{"formula": "HfWN2", "sg": "P-6m2", "case": "at 2 GPa", "xc": "SevenNet-0 (machine-learned potential)", "mean atomic volume [A^3/atom]": 10.3}
{"formula": "WMo2TaSe8", "sg": "#187", "xc": "PBE+D3(BJ)", "mean atomic volume [A^3/atom]": 20.1}
{"formula": "ZrSi2O6", "sg": "C222", "xc": "DFT (PBEsol)", "mean atomic volume [A^3/atom]": 17.2}
{"formula": "Na2TaNbO6", "sg": "P4/mmm", "xc": "PET-OMAD-S (machine-learned potential)", "mean atomic volume [A^3/atom]": 12.3}
{"formula": "dhcp Al", "case": "initial space group P63/mmc", "observed": "Al (Fm-3m): volume = 16.60 Å³/atom (diffraction)", "xc": "DFT (r2SCAN)", "mean atomic volume [A^3/atom]": 15.9}
{"formula": "GeBiSbS4", "case": "sheet, isotropic in-plane strain of +3.2%", "xc": "LAK", "remark": "doubtful", "electron affinity (EA) [eV]": 6.26}
{"formula": "Zr6C5", "sg": "C2/m", "xc": "DFT (LDA)", "remark": "doubtful: it includes the strain energy of another functional's geometry", "ΔH_f [eV/atom]": -0.89}
{"formula": "Sc4Fe2InAl", "sg": "Pmmm", "xc": "PW91", "ΔH_f [eV/atom]": -0.30}